Computed values

Experimentally, YSb (cubic, Fm-3m) at ambient pressure has a melting point of 2310 °C. With PBEsol, we obtain for rock salt YSb (1.5 GPa) a density of electronic states g(E) within roughly 0.2 eV on either side of the Fermi level of 0.149 states/eV per atom, a melting point of 2215 K and an average v_F of 7.606 10⁵ m/s.

Calculations on orthorhombic ZrTi2N3 in Immm with PBE yield a density of states at the Fermi energy of 0.431 states/eV per atom.

Experimentally, MnGa4 (Im-3m) has a = 5.596 Å (cubic PtHg4 type, 300 K, powder X-ray diffraction). With PBE, we obtain for MnGa4 in Im-3m a lattice constant a of 5.611 Å, a density of 6.276 g/cm^3, an average nearest-neighbor distance ⟨d_NN⟩ of 2.430 Å, a min. Ga–1NN distance of 2.430 Å and a maximum distance from Ga to its first-shell neighbors of 2.430 Å.

Calculations on trigonal Nb4BPO2 in P-3m1 with SevenNet-l3i5 (machine-learned potential) yield an elastic constant C44 of 77.40 GPa.

With PBEsol, we obtain for rhombohedral Cs2SeBr3I3 in R3m a formation energy from the elements of -1.03 eV per atom.

Experiment gives MnO2 (rutile, P42/mnm) an ordered moment of 2.34 μB (for Mn, neutron scattering). Calculations on lambda-MnO2 with PBEsol yield a highest spin moment of any atom of 2.812 μB.

Calculations on orthorhombic CoPt2NiAl4 in Amm2 with PBEsol (remark: without LO-TO splitting) yield a maximum zone-center phonon frequency (no LO-TO splitting) of 379 cm^-1.

Measurements on BP (F-43m) find a volume of 11.68 Å³/atom (diffraction). With r²SCAN+D3(BJ)+SOC, we obtain for rhombohedral BP in R-3m a V/N of 11.6 A^3/atom.

Calculations on NaLiIn2Se4 in C2221 with PET-OMat-S (machine-learned potential) yield a formation energy from the elements of -0.82 eV per atom.

Calculations on In2Ag4Cl5Br in P3m1 (-1% biaxial strain in the (10-10) plane) with SevenNet-0 (machine-learned potential) yield a V/N of 32.0 A^3/atom.

In the lab, Y2O3 (Ia-3) shows a formation enthalpy of -1905.3 kJ/mol (298 K). With SevenNet-0 (machine-learned potential), we obtain for rhombohedral Y2O3 in R-3c a formation energy from the elements of -3.54 eV per atom.

With rVV10, we obtain for an ultrathin sheet of HfZrSe4 (uniaxial ε = +1% along the shortest lattice translation) a direction-averaged hole mass m_h (harmonic mean) of 0.159 mₑ.

Measurements on ZnS (F-43m) find a volume of 20.51 Å³/atom (diffraction). Calculations on zinc blende ZnS with Stillinger-Weber (force field) yield a V/N of 19.7 A^3/atom.

With PET-MAD-S 1.6 (machine-learned potential), we obtain for trigonal In3Ga5N4As4 in P3m1 a compression modulus of 88 GPa.

With MACE-MPA-0 (machine-learned potential), we obtain for tetragonal ZrMoN2 in P4/mmm an elastic constant C44 of 57.44 GPa, a Poisson's ratio ν_H in the Hill approximation of 0.354, a longitudinal sound speed in the polycrystalline material of 7.154 km s⁻¹, a transverse wave speed c_T in a polycrystalline solid of 3.399 km s⁻¹ and an elastic-constant Debye temperature T_D of 507.2 K.

With LDA, we obtain for trigonal Ga6PAs5 in P3m1 (remark: doubtful: it includes the strain energy of another functional's geometry) a formation energy from the elements of -0.33 eV per atom.

With PBE, we obtain for hexagonal Na6SbBi in P-6m2 (remark: doubtful) a Voigt–Reuss–Hill shear modulus of 11.07 GPa, a VRH Young's modulus of 27.54 GPa, an elastic constant C11 of 38.07 GPa, an elastic constant C12 of 14.60 GPa, an elastic constant C13 of 3.73 GPa and an elastic constant C33 of 41.77 GPa.

When CsHgCl3 (Pm-3m) is measured, the volume is 32.20 Å³/atom (diffraction). With PBEsol+D3, we obtain for cubic CsHgCl3 in Pm-3m a V/N of 29.4 A^3/atom.

Calculations on trigonal InGaAs2 in P3m1 (-1.5% isotropic strain within the (0001) plane) with PBEsol yield a strain-induced change in total energy of 4.832 meV atom⁻¹ and a half-trace of the in-plane stress tensor (compression negative) of -2.038 GPa.

With LDA (VWN), we obtain for cubic Mg2Ni in Fm-3m a calculated energy band gap of 0.00 eV.

In the lab, Al0.5Ga1.5O3 (alloy, monoclinic beta, C2/m) shows a band gap of 5.15 eV (film, XPS energy loss onset). Calculations on Ga3AlO6 in Cm (-0.5% biaxial strain in the (010) plane) with HSE06@PBE yield a calculated energy band gap of 4.55 eV.

With LDA, we obtain for orthorhombic Ta2NbVSi4 in Pmmm (remark: doubtful: it includes the strain energy of another functional's geometry) a formation energy from the elements of -0.29 eV per atom.

With PBE, we obtain for monoclinic Pb2TeSe5 in C2/c (remark: doubtful: the gap is so narrow that the bands may be inverted) an electron effective mass m* of 0.20 mₑ.

With PBE, we obtain for Sc2InGaO6 in Cm a formation energy from the elements of -2.51 eV per atom.

With PBEsol, we obtain for tetragonal GeSc2Se2Te2 in I-4m2 (2 GPa) a lattice constant a of 5.532 Å, a unit-cell parameter c of 11.28 Å, a density of 5.538 g/cm^3, an average nearest-neighbor distance ⟨d_NN⟩ of 2.748 Å, a min. Sc–1NN distance of 2.722 Å and a maximum distance from Sc to its first-shell neighbors of 2.792 Å.

Experimentally, CdGa2O4 (Fd-3m) at ambient pressure has a band gap of 3.5 eV (powder, diffuse reflectance). Calculations on tetragonal CdGa2O4 in I-4 (4 GPa) with r2SCAN yield a calculated energy band gap of 2.35 eV.

Calculations on cubic CaY in Pm-3m with PBEsol yield a density of electronic states g(E) within roughly 0.2 eV on either side of the Fermi level of 1.692 states/eV per atom and an average v_F of 2.323 10⁵ m/s.

With PBE, we obtain for tetragonal V3NbC4 in P4/mmm a density of 6.290 g/cm^3, an average nearest-neighbor distance ⟨d_NN⟩ of 2.065 Å, a lattice constant a of 3.023 Å, a unit-cell parameter c of 8.486 Å and an average nearest-neighbor distance at the 6-coordinate V site of 2.125 Å.

Calculations on an ultrathin sheet of HfNbS4 (biaxial strain ε_∥ = -2%) with PBEsol yield a work function Φ of 5.39 eV.

As measured, unstrained BaAg2SnS4 (I222) has a volume of 24.78 Å³/atom (diffraction). Calculations on BaAg2SnS4 in I222 (+1% biaxial strain in the (001) plane) with PBEsol yield a V/N of 24.5 A^3/atom.

With PBE, we obtain for rhombohedral ScIn2GaO6 in R3 (-0.75% isotropic strain within the (0001) plane) a calculated energy band gap of 2.46 eV.

As measured, unstrained GeO2 (phase not stated) has a static permittivity of 7.44 (in the basal plane, 298 K, infrared). With PBEsol, we obtain for quartz-type GeO2 (+1.5% [1-100] uniaxial strain, lateral dimensions fixed) an ε(0) of 6.3.